Calculated properties

Cd substituting for Zn in Y5AgZn2 (Fmmm) (1 in 8) was studied in HISS, where its mean density of states in a window of roughly ±0.4 eV centred on EF equals 0.788 states/eV per atom.
Gallium on the mercury site (Ga_Hg) in Ag₂GeHgS₃Se (Cm, No. 8) (substitution level 1/4) was studied in HSE06 (remark: doubtful), where its energy of substitution equals -0.07 eV.
Ag₂Br₄Hg (101) (I4̄2m, No. 121) (slab thickness = 5.4 Å) was studied in PBEsol, where its E_surf equals 0.10 J m-2.
Ag₂Gd (101) (I4/mmm, No. 139) (slab thickness = 13.7 Å) was studied in r2SCAN, where its work function equals 4.03 eV.
Within HSE06, zirconium on the yttrium site (Zr_Y) in PdSnY (P6̄2m, No. 189) (doped with 11.1% zirconium) is found to have a mean density of states in a window of roughly ±0.4 eV centred on EF of 0.286 states/eV per atom.
A film with its surfaces parallel to the (001) planes of Al₈Ir₂Rh (about 11 Å thick, orientation given in the ordered crystal's axes, with platinum in place of the outermost aluminum) was studied in SG4, where its work function equals 5.04 eV.
Within SevenNet-l3i5 (machine-learned potential), a neutral Cu-on-S antisite (next to 3 Cr and 1 Cu) in CuZnCr4S8 (F222) (28-atom cell, from the pure elements) is found to have a defect formation enthalpy ΔHf of 2.78 eV.
AuCo₂V₂ (P4/mbm, No. 127) was studied in PBEsol, where its average volume per atom equals 12.4 A^3/atom.
Within HSE06, a (100) film of SrMnSi (about 10 Å thick (on the ordered crystal's own axes), with Ba for the outermost Sr) is found to have a theoretical Eg of 0.00 eV.
Zinc on the indium site (Zn_In) in Al₄GaInP₆ (P3m1, No. 156) (substitution level 1/4) was studied in B3PW91, where its theoretical electronic gap between occupied and empty levels equals 0.000 eV.
Al₂Co₃Ga₂Ir (Pmmm, No. 47) was studied in r2SCAN, where its avg. distance from Ga to its 8 NNs equals 2.506 angstrom.
SmZn2Al2 (I4/mmm) was studied in PBEsol (remark: not the ground state), where its a-axis length equals 4.148 angstrom and its lattice parameter c equals 10.93 angstrom.
Within PET-MAD-S 1.6 (machine-learned potential), indium on the gold site (In_Au) in AuRh₃Y₂ (R3̄m, No. 166) (substitution level 1/4) is found to have an energy of substitution of 0.27 eV.
Within r2SCAN, Cu₃Ni (112̄0) (P6̄m2, No. 187) (slab thickness = 3.7 Å) (remark: doubtful: it includes the strain energy of another functional's geometry) is found to have an E_surf of 1.93 J m-2.
Within PBEsol, Ag₃Co₄Ir (P3m1, No. 156) is found to have a net spin moment of 0.87 μ_B/atom.
Within r2SCAN+D3(BJ), AlAuS₂ (Ibam, No. 72) is found to have a heat of formation of -0.86 eV atom⁻¹.
La6RhCo (R-3) was studied in BLYP, where its mean density of states in a window of roughly ±0.4 eV centred on EF equals 1.270 states/eV per atom.
Within r2SCAN, the (100) surface of SrMg2Ir2 (I4/mmm) (8.7 Å film) is found to have an E_surf of 1.26 J m-2.
Within MS1, AuSiY (112̄0) (P6̄m2, No. 187) (slab thickness = 6.4 Å) is found to have a work function of 4.10 eV.
CaGa₂In₂Ti₂ (Imm2, No. 44) was studied in HSE06, where its average volume per atom equals 20.1 A^3/atom.
GaIS (Pmn2₁, No. 31) was studied in PET-OMat-S+D3(BJ) (machine-learned potential), where its bulk modulus B equals 17 GPa.
A neutral Bi vacancy in TmBi2O4Cl (P4/mmm) (32-atom cell) was studied in PBEsol, where its mean density of states in a window of roughly ±0.4 eV centred on EF equals 0.773 states/eV per atom, its spin polarization P close to the Fermi level equals -69.62 %, its M_tot per cell equals 10.87 Bohr magnetons and its largest local spin magnetic moment μ_spin equals 1.946 Bohr magnetons.
When undoped P2SrZn2 (P-3m1) is measured, the band gap is 1.7 eV (powder, diffuse reflectance). Within HSE06, copper on the zinc site (Cu_Zn) in P₂SrZn₂ (I4/mmm, No. 139) (substitution level 1/10) is found to have a theoretical widest DOS gap near the Fermi level EF of 0.490 eV and a theoretical electronic gap between occupied and empty levels of 0.000 eV.
When AgAlTe2 (I-42d) is measured, a = 6.309, c = 11.85 Å (chalcopyrite, 298 K). chalcopyrite AgAlTe₂ was studied in HSE06, where its a-axis length equals 6.385 angstrom and its lattice parameter c equals 12.10 angstrom.